With r2SCAN meta-GGA, we obtain for Ta4FeCo (I422, #97) (+3% shear strain between [110] and [001]) (remark: without LO-TO splitting) a highest-frequency Γ mode without LO–TO splitting of 304 cm-1.
Calculations on CaLaPdZn2 (Imm2, #44) (+2.4% biaxial strain in the (100) plane, other dimensions held) with r2SCAN meta-GGA (remark: without LO-TO splitting) yield a highest-frequency Γ mode without LO–TO splitting of 203 cm-1.
Calculations on Na2ZrCl6 (R-3) with rVV10 (remark: without LO-TO splitting) yield a highest-frequency Γ mode without LO–TO splitting of 305 cm-1.
Calculations on Ba3MgO (Pm-3m, #221) (+2% biaxial strain in the (001) plane, other dimensions held) with SevenNet-0 (machine-learned potential) (remark: without LO-TO splitting) yield a highest-frequency Γ mode without LO–TO splitting of 135 cm-1.
Calculations on Ni4CdSb (C2/m, #12) with MACE-MPA-0 (machine-learned potential) (remark: without LO-TO splitting) yield a highest-frequency Γ mode without LO–TO splitting of 193 cm-1.
Calculations on BaCa2Bi2 (P-3m1) with HSE06 hybrid DFT (remark: without LO-TO splitting) yield a highest-frequency Γ mode without LO–TO splitting of 172 cm-1.
Calculations on TiPt6Pd (P4/mmm, #123) (at 5 GPa) with PET-OMAD-S (machine-learned potential) (remark: without LO-TO splitting) yield a highest-frequency Γ mode without LO–TO splitting of 214 cm-1.
With SevenNet-l3i5 (machine-learned potential), we obtain for Rb2PdF5 (P4/mmm, #123) (-1.2% biaxial strain in the (100) plane) (remark: without LO-TO splitting) a highest-frequency Γ mode without LO–TO splitting of 476 cm-1.
With r2SCAN meta-GGA, we obtain for PbZn4SSe4 (I-4m2) (remark: without LO-TO splitting) a highest-frequency Γ mode without LO–TO splitting of 290 cm-1.
With HSE12, we obtain for A15 V3Sn (Pm-3n) (+1% biaxial strain in the (001) plane) (remark: without LO-TO splitting) a highest-frequency Γ mode without LO–TO splitting of 290 cm-1.
With r2SCAN meta-GGA, we obtain for Li2Nb2Se3S (P3m1, #156) (-1.5% uniaxial strain along [11-20]) (remark: without LO-TO splitting) a highest-frequency Γ mode without LO–TO splitting of 419 cm-1.
Measurements on In2Si2O7 (C2/m) find a highest zone-centre phonon of 1175 cm⁻¹ (infrared spectroscopy). Calculations on pyrochlore-type In2Si2O7 with r2SCAN meta-GGA (remark: without LO-TO splitting) yield a highest-frequency Γ mode without LO–TO splitting of 844 cm-1.
In the lab, unstrained NiTiO3 (R-3) shows a highest zone-centre phonon of 705 cm⁻¹ (powder, Raman spectroscopy). With r2SCAN meta-GGA, we obtain for ilmenite NiTiO3 (-1.5% uniaxial strain along [0001], other dimensions held) (remark: not the ground state; without LO-TO splitting) a highest-frequency Γ mode without LO–TO splitting of 703 cm-1.
With GGA-PBEsol, we obtain for Zr2InZn6 (P6/mmm, #191) (remark: without LO-TO splitting) a highest-frequency Γ mode without LO–TO splitting of 229 cm-1.
With r2SCAN meta-GGA, we obtain for RbCrSe2 (I-4m2, #119) (remark: without LO-TO splitting) a highest-frequency Γ mode without LO–TO splitting of 258 cm-1.
With PET-OMAD-S (machine-learned potential), we obtain for TaTe4 (P4/mcc) (+1.6% uniaxial strain along [001]) (remark: without LO-TO splitting) a highest-frequency Γ mode without LO–TO splitting of 184 cm-1.
Calculations on ZrSn2Se6 (C2/m, #12) (on the lattice of ZrSn2S6) with r2SCAN+D3(BJ) (remark: without LO-TO splitting) yield a highest-frequency Γ mode without LO–TO splitting of 277 cm-1.
Calculations on CaYZn4 (Immm, #71) with r2SCAN meta-GGA (remark: without LO-TO splitting) yield a highest-frequency Γ mode without LO–TO splitting of 209 cm-1.
With HISS, we obtain for MnCu2Al (Fm-3m) (on the lattice of MnNi2Al) (remark: without LO-TO splitting) a highest-frequency Γ mode without LO–TO splitting of 308 cm-1.
With HSE06 hybrid DFT, we obtain for Z phase (TaCrN) (+1.5% biaxial strain in the (001) plane, other dimensions held) (remark: without LO-TO splitting) a highest-frequency Γ mode without LO–TO splitting of 586 cm-1.
With GGA-PBEsol, we obtain for AcBr2I (Cmcm, #63) (+2% uniaxial strain along [010]) (remark: without LO-TO splitting) a highest-frequency Γ mode without LO–TO splitting of 145 cm-1.
As measured, unstrained Mg2GeO4 (Fd-3m) has a highest zone-centre phonon of 777 cm⁻¹ (powder, Raman). With GGA-PBEsol, we obtain for Mg2GeO4 (Imma, #74) (on the lattice of Mg2SiO4) (remark: without LO-TO splitting) a highest-frequency Γ mode without LO–TO splitting of 828 cm-1.
Calculations on ScZrRu2 (P4/mmm, #123) with MACE-MPA-0 (machine-learned potential) (remark: without LO-TO splitting) yield a highest-frequency Γ mode without LO–TO splitting of 271 cm-1.
With GGA-PBEsol, we obtain for TiIrRhIn (I-4m2, #119) (+1% biaxial strain in the (001) plane, other dimensions held) (remark: without LO-TO splitting) a highest-frequency Γ mode without LO–TO splitting of 230 cm-1.
With GGA-PBEsol, we obtain for Sr2GeO4 (I4/mmm, #139) (+0.5% biaxial strain in the (001) plane) (remark: without LO-TO splitting) a highest-frequency Γ mode without LO–TO splitting of 586 cm-1.
Calculations on KTe (Pbam, #55) (-0.8% biaxial strain in the (001) plane) with GGA-PBEsol (remark: without LO-TO splitting) yield a highest-frequency Γ mode without LO–TO splitting of 148 cm-1.
Calculations on Hg2Mg3S3Te2 (R3m) with r2SCAN meta-GGA (remark: without LO-TO splitting) yield a highest-frequency Γ mode without LO–TO splitting of 370 cm-1.
Calculations on CaTl2I4 (C2/m, #12) with GGA-PBEsol (remark: without LO-TO splitting) yield a highest-frequency Γ mode without LO–TO splitting of 179 cm-1.
With GGA-PBEsol, we obtain for Hf4PbGeAs6 (I-42m) (remark: without LO-TO splitting) a highest-frequency Γ mode without LO–TO splitting of 256 cm-1.
With PET-OMAD-S (machine-learned potential), we obtain for ordered InP0.5Sb0.5 (Pmn21, #31) (remark: without LO-TO splitting) a highest-frequency Γ mode without LO–TO splitting of 301 cm-1.
Calculations on ordered In0.5Al0.5Se (C2/c, #15) with SG4 (remark: without LO-TO splitting) yield a highest-frequency Γ mode without LO–TO splitting of 398 cm-1.
Calculations on NbRuSi2 (P4/nmm) with HSE12s (remark: without LO-TO splitting) yield a highest-frequency Γ mode without LO–TO splitting of 404 cm-1.